Simulation summary

monoclinic RbC₂N₂Br [C2/m], -1.5% isotropic strain within the (001) plane by evGW@r2SCAN -> computed smallest valence-to-conduction band gap at the same k-point 9.356 eV
thortveitite-type indium germanate [C2/m] by r2SCAN0 -> computed smallest valence-to-conduction band gap at the same k-point 5.011 eV; vs lab value: band gap 4.43 eV
tetragonal ordered Sn₀.₁₂₅Si₀.₈₇₅ [I-42m], -3% isotropic strain within the (001) plane by TASK -> computed smallest valence-to-conduction band gap at the same k-point 1.169 eV
monoclinic Zr₂TiS₂Se₄ [C2/m], +0.75% isotropic strain within the (010) plane by HSE06+D3(BJ) -> computed smallest valence-to-conduction band gap at the same k-point 0.944 eV
cubic magnesium silicide [Fm-3m], +2% isotropic strain within the (111) plane by DFT (PBEsol) (remark: doubtful: the gap is so narrow that the bands may be crossed or inverted) -> computed smallest valence-to-conduction band gap at the same k-point 1.558 eV; vs lab value: unstrained Mg2Si (Fm-3m): smallest direct gap 2.17 eV (roughly, at 77 K, by reflectivity)
tetragonal Al₂CS [P-4m2] by M11 -> computed smallest valence-to-conduction band gap at the same k-point 7.166 eV
CN [Pnnm], +1% uniaxial strain along [010], other dimensions held by B3LYP -> computed smallest valence-to-conduction band gap at the same k-point 6.489 eV, strain energy Es 1.039 meV/atom, axial stress under uniaxial loading (tensile positive) 5.319 GPa
rhombohedral SnBi₂CaO₆ [R3], external pressure of 6 GPa by revM11 -> computed smallest valence-to-conduction band gap at the same k-point 9.321 eV